Simulation summary

EAM (force field) predicts that Co<sub>2</sub>PdNi<sub>2</sub> [No. 166] has an elastic constant C44 of 49.73 GPa, a Poisson's ratio (Hill average) of 0.340, a longitudinal speed of sound in a polycrystal of 5.036 km/s, a transverse speed of sound in a polycrystal of 2.478 km/s and an elastic Debye temperature of 361.9 K.

MACE-MPA-0 (machine-learned potential) gives Ca3As2P [P-62m] an elastic constant C44 of 28.67 GPa, a Poisson's ratio (Hill average) of 0.244, a longitudinal speed of sound in a polycrystal of 5.281 km/s, a transverse speed of sound in a polycrystal of 3.073 km/s and an elastic Debye temperature of 344.1 K.

MACE-MPA-0 (machine-learned potential) predicts that ordered Hf<sub>0.5</sub>Zr<sub>0.5</sub>Ga [No. 109] has an elastic constant C44 of 51.79 GPa, a Poisson's ratio (Hill average) of 0.255, a longitudinal speed of sound in a polycrystal of 4.613 km/s, a transverse speed of sound in a polycrystal of 2.647 km/s and an elastic Debye temperature of 328.5 K.

GGA-PBEsol gives ordered In<sub>0.75</sub>Ga<sub>0.25</sub>N [No. 121] an elastic constant C44 of 93.15 GPa, a Poisson's ratio (Hill average) of 0.313, a Vickers hardness (empirical estimate) of 9.444 GPa, a longitudinal speed of sound in a polycrystal of 5.812 km/s, a transverse speed of sound in a polycrystal of 3.034 km/s and an elastic Debye temperature of 415.7 K.

PET-MAD-S 1.6 (machine-learned potential) predicts that SrScPt<sub>2</sub>Zn [No. 119] has an elastic constant C44 of 29.03 GPa, a Poisson's ratio (Hill average) of 0.342, a longitudinal speed of sound in a polycrystal of 3.627 km/s, a transverse speed of sound in a polycrystal of 1.775 km/s and an elastic Debye temperature of 214.6 K.

SevenNet-0 (machine-learned potential) gives Co2AuCuSn4 [P-3m1] an elastic constant C44 of 34.90 GPa, a Poisson's ratio (Hill average) of 0.378, a longitudinal speed of sound in a polycrystal of 3.786 km/s, a transverse speed of sound in a polycrystal of 1.676 km/s and an elastic Debye temperature of 210.6 K.

PET-MAD-S 1.6 (machine-learned potential) gives Sc2BiSe [R-3m] an elastic constant C44 of 54.35 GPa, a Poisson's ratio (Hill average) of 0.247, a longitudinal speed of sound in a polycrystal of 4.136 km/s, a transverse speed of sound in a polycrystal of 2.398 km/s and an elastic Debye temperature of 276.7 K.

PET-MAD-S 1.6 (machine-learned potential) gives Hf2CSe [P63/mmc] an elastic constant C44 of 134.5 GPa, a Poisson's ratio (Hill average) of 0.190, a longitudinal speed of sound in a polycrystal of 5.169 km/s, a transverse speed of sound in a polycrystal of 3.199 km/s and an elastic Debye temperature of 418.8 K.

PET-MAD-S 1.6 (machine-learned potential) predicts that BaScP [No. 129] has an elastic constant C44 of 3.60 GPa and a Poisson's ratio (Hill average) of 0.318.

SevenNet-0 (machine-learned potential) predicts that HfGeO<sub>4</sub> [No. 125] has an elastic constant C44 of 42.98 GPa, a Poisson's ratio (Hill average) of 0.365, a longitudinal speed of sound in a polycrystal of 6.282 km/s, a transverse speed of sound in a polycrystal of 2.895 km/s and an elastic Debye temperature of 444.5 K.

HSE predicts that CuInSe<sub>2</sub> [No. 121] has an elastic constant C44 of 2.37 GPa and a Poisson's ratio (Hill average) of 0.340. In the lab, CuInSe2 (I-42d) shows a Poisson's ratio of 0.35 (polycrystal, 295 K, from pulse-echo speeds of sound).

SevenNet-l3i5 (machine-learned potential) gives BaPtGa<sub>2</sub> [No. 166] an elastic constant C44 of 14.89 GPa, a Poisson's ratio (Hill average) of 0.372, a longitudinal speed of sound in a polycrystal of 3.266 km/s, a transverse speed of sound in a polycrystal of 1.474 km/s and an elastic Debye temperature of 170.1 K.

EAM (force field) predicts that MoPd5 [P-62m] has an elastic constant C44 of 27.56 GPa, a Poisson's ratio (Hill average) of 0.393, a longitudinal speed of sound in a polycrystal of 4.350 km/s, a transverse speed of sound in a polycrystal of 1.828 km/s and an elastic Debye temperature of 247.6 K.

PET-OMat-S (machine-learned potential) predicts that PdNi<sub>2</sub>InSb [No. 156] has an elastic constant C44 of 44.43 GPa, a Poisson's ratio (Hill average) of 0.343, a longitudinal speed of sound in a polycrystal of 4.392 km/s, a transverse speed of sound in a polycrystal of 2.149 km/s and an elastic Debye temperature of 280.2 K.

MACE-MPA-0 (machine-learned potential) predicts that Ca2Cu3Zn [P63/mmc] has an elastic constant C44 of 22.71 GPa, a Poisson's ratio (Hill average) of 0.300, a longitudinal speed of sound in a polycrystal of 4.184 km/s, a transverse speed of sound in a polycrystal of 2.236 km/s and an elastic Debye temperature of 282.1 K.

MACE-MPA-0 (machine-learned potential) gives MnAl<sub>4</sub> [No. 87] an elastic constant C44 of 71.14 GPa, a Poisson's ratio (Hill average) of 0.218, a longitudinal speed of sound in a polycrystal of 6.688 km/s, a transverse speed of sound in a polycrystal of 4.018 km/s and an elastic Debye temperature of 548.9 K.

MACE-MPA-0 (machine-learned potential) gives Li<sub>2</sub>MgCoF<sub>6</sub> [No. 146] an elastic constant C44 of 37.22 GPa, a Poisson's ratio (Hill average) of 0.254, a longitudinal speed of sound in a polycrystal of 5.943 km/s, a transverse speed of sound in a polycrystal of 3.414 km/s and an elastic Debye temperature of 511.4 K.

PET-OMat-S (machine-learned potential) gives GdCuGe [P63/mmc] an elastic constant C44 of 54.87 GPa, a Poisson's ratio (Hill average) of 0.237, a longitudinal speed of sound in a polycrystal of 4.259 km/s, a transverse speed of sound in a polycrystal of 2.500 km/s and an elastic Debye temperature of 305.2 K.

EAM (force field) predicts that CoPt<sub>2</sub>Pd [No. 123] has an elastic constant C44 of 86.81 GPa, a Poisson's ratio (Hill average) of 0.382, a longitudinal speed of sound in a polycrystal of 4.497 km/s, a transverse speed of sound in a polycrystal of 1.965 km/s and an elastic Debye temperature of 275.3 K.

MACE-MPA-0 (machine-learned potential) predicts that MgCd<sub>2</sub>Sn<sub>2</sub>Se<sub>5</sub> [No. 160] has an elastic constant C44 of 24.84 GPa, a Poisson's ratio (Hill average) of 0.321, a longitudinal speed of sound in a polycrystal of 3.711 km/s, a transverse speed of sound in a polycrystal of 1.904 km/s and an elastic Debye temperature of 217.9 K.

MACE-MPA-0 (machine-learned potential) predicts that ZrTiPd [No. 107] has an elastic constant C44 of 49.66 GPa, a Poisson's ratio (Hill average) of 0.362, a longitudinal speed of sound in a polycrystal of 4.801 km/s, a transverse speed of sound in a polycrystal of 2.230 km/s and an elastic Debye temperature of 283.8 K.

MACE-MPA-0 (machine-learned potential) predicts that ZnBi<sub>2</sub>O<sub>6</sub> [No. 162] has an elastic constant C44 of 30.64 GPa, a Poisson's ratio (Hill average) of 0.370, a longitudinal speed of sound in a polycrystal of 4.319 km/s, a transverse speed of sound in a polycrystal of 1.961 km/s and an elastic Debye temperature of 276.3 K.

MACE-MPA-0 (machine-learned potential) gives Pt<sub>3</sub>Cu<sub>2</sub> [No. 83] an elastic constant C44 of 86.16 GPa, a Poisson's ratio (Hill average) of 0.352, a longitudinal speed of sound in a polycrystal of 4.082 km/s, a transverse speed of sound in a polycrystal of 1.952 km/s and an elastic Debye temperature of 269.6 K.

MACE-MPA-0 (machine-learned potential) predicts that Ru<sub>2</sub>CuO<sub>6</sub> [No. 136] has an elastic constant C44 of 45.14 GPa and a Poisson's ratio (Hill average) of 0.373.

PET-OMat-S (machine-learned potential) predicts that KLiPdCl6 [P312] has an elastic constant C44 of 6.30 GPa, a Poisson's ratio (Hill average) of 0.298, a longitudinal speed of sound in a polycrystal of 3.079 km/s, a transverse speed of sound in a polycrystal of 1.652 km/s and an elastic Debye temperature of 181.2 K.

PET-OMAD-S (machine-learned potential) gives ScTa<sub>8</sub> [No. 139] an elastic constant C44 of 27.34 GPa, a highest zone-centre vibration of the computed cell of 205.4 cm⁻¹, a Poisson's ratio (Hill average) of 0.431, a longitudinal speed of sound in a polycrystal of 3.400 km/s, a transverse speed of sound in a polycrystal of 1.182 km/s and an elastic Debye temperature of 152.6 K.

PET-MAD-S 1.6 (machine-learned potential) gives Pb2CdSTe2 [P-3m1] an elastic constant C44 of 23.07 GPa, a Poisson's ratio (Hill average) of 0.325, a longitudinal speed of sound in a polycrystal of 3.115 km/s, a transverse speed of sound in a polycrystal of 1.585 km/s and an elastic Debye temperature of 170.4 K.

r²SCAN gives Rb<sub>2</sub>ZrCl<sub>6</sub> [No. 87] an elastic constant C44 of 7.52 GPa, a Poisson's ratio (Hill average) of 0.283, a longitudinal speed of sound in a polycrystal of 2.692 km/s, a transverse speed of sound in a polycrystal of 1.482 km/s and an elastic Debye temperature of 158.8 K.

PET-OMat-S (machine-learned potential) gives ZrPdSi [No. 189] an elastic constant C44 of 97.02 GPa, a Poisson's ratio (Hill average) of 0.299, a longitudinal speed of sound in a polycrystal of 5.702 km/s, a transverse speed of sound in a polycrystal of 3.054 km/s and an elastic Debye temperature of 397.6 K.

EAM (force field) predicts that CuNiAl12 [R-3] has an elastic constant C44 of 32.68 GPa, a highest zone-centre vibration of the computed cell of 310.6 cm⁻¹, an energy of mixing from NiAl6 and CuAl6 in the R-3 structure of -0.081 meV/atom, a Poisson's ratio (Hill average) of 0.327, a longitudinal speed of sound in a polycrystal of 6.456 km/s and a transverse speed of sound in a polycrystal of 3.270 km/s.

SevenNet-l3i5 (machine-learned potential) predicts that BaSr<sub>8</sub>Ca<sub>4</sub> [No. 87] has an elastic constant C44 of 9.67 GPa, a Poisson's ratio (Hill average) of 0.309, a longitudinal speed of sound in a polycrystal of 2.910 km/s, a transverse speed of sound in a polycrystal of 1.529 km/s and an elastic Debye temperature of 137.2 K.

MACE-MPA-0 (machine-learned potential) predicts that Nb<sub>4</sub>AlSiC<sub>2</sub> [No. 187] has an elastic constant C44 of 115.5 GPa, a Poisson's ratio (Hill average) of 0.282, a longitudinal speed of sound in a polycrystal of 6.694 km/s, a transverse speed of sound in a polycrystal of 3.690 km/s and an elastic Debye temperature of 503.7 K.